Computed values

With HSE, we obtain for monoclinic Cu1 Ga1 S1 Te1 in Cc a theoretical smallest direct band-gap energy Eg,dir of 1.63 eV and a theoretical band gap including spin-orbit coupling of 1.55 eV.
With r²SCAN, we obtain for MgIr7 in Fm-3m a total magnetic moment per atom of 0.0 μB/atom.
Calculations on rhombohedral Pb1 Sb2 Te4 in R-3m (temperature: 600, bands: hse06, doping: 20) with Boltzmann transport in two models of scattering (r2SCAN's bands fitted to HSE06's, with spin-orbit coupling) yield a two-signed thermopower at 600 K of 8 μV K⁻¹.
Calculations on tetragonal B2 C1 La1 Rh2 in I4/mmm with r²SCAN yield an electrical resistivity of a square nanowire 8 nm wide at 300 K (r2SCAN, with any SOC correction) of 28.4 μΩ cm, a Drude relaxation time at 300 K (r2SCAN, with any spin-orbit correction) of 15.6 fs, a ρph(77 K) from Ziman's formula (r2SCAN, with any SOC correction) of 2.20 μΩ cm, a ħω_p (r²SCAN) of 4.45 eV, a relative increase in electron-phonon resistivity with temperature at 300 K in r²SCAN (spin-orbit correction included, if any) of 0.402 % per K and a maximum-to-minimum directional resistivity ratio from r2SCAN with any spin-orbit coupling correction of 1.70.
With r²SCAN, we obtain for hexagonal Bi1 Cu1 Sr1 in P6_3/mmc a heat of formation of -0.6 eV atom⁻¹.
Calculations on trigonal Mg2 N2 Zr1 in P-3m1 with rev-vdW-DF2 yield a D_calc of 4.08 g cm⁻³, an E_compound − E_competing phases of 81 meV per atom and a density of states at the Fermi level of 0.25 per eV per atom.
Calculations on cubic Ru3 Sn7 in Im-3m with r²SCAN yield a volume per atom of 21 Å^3/atom. In experiments on Ru3 Sn7 (Im-3m), the volume is 20.46 Å³/atom (293 K, diffraction).
Calculations on the (113) surface of Fe3Co4Ge in P4/mmm with r²SCAN yield a surface energy per unit area of 2.5 J/m^2.
Calculations on AgCu2SbS4 in Pmn21 with optB86b-vdW yield a volume per atom of 21 Å^3/atom.
With Boltzmann equation in PET-OMat, on a structure that the potential relaxed and DFT didn't, with W's mass set to 127.6, we obtain for tetragonal Cr1 Fe1 O6 W1 in P4_2nm (temperature: 300, mass of: W, mass: 127.6) a mean phonon thermal conductivity at 300 K from ML-potential Boltzmann transport with mass substitution on one element of 14.33 W/m-K, a maximum directional κ_lat at T = 300 K from the phonon BTE with an ML potential and an artificial mass for one element of 15.21 W/m-K, a phonon thermal conductivity κph in the lowest-κ direction at 300 K, from the Boltzmann equation with an ML potential and a modified mass for one element of 13.89 W/m-K, a κL,max/κL,min at 300 K with the mass of one element altered (MLIP, BTE) of 1.10, an average isotopically pure lattice thermal conductivity at 300 K (BTE, machine-learning potential, atomic mass of one element changed) of 14.39 W/m-K and an average phonon linewidth-to-frequency ratio at 300 K from the Boltzmann transport equation using a machine-learned potential with the mass of one element altered of 1.35 %.
With HSE, we obtain for BiBO3 in P21/c a theoretical smallest direct band-gap energy Eg,dir of 4.41 eV, a D_calc of 6.64 g cm⁻³ and an E_compound − E_competing phases of -3 meV per atom.
With r²SCAN, we obtain for triclinic Al1 As1 Ga2 Se3 in P1 a volume per atom of 24 Å^3/atom.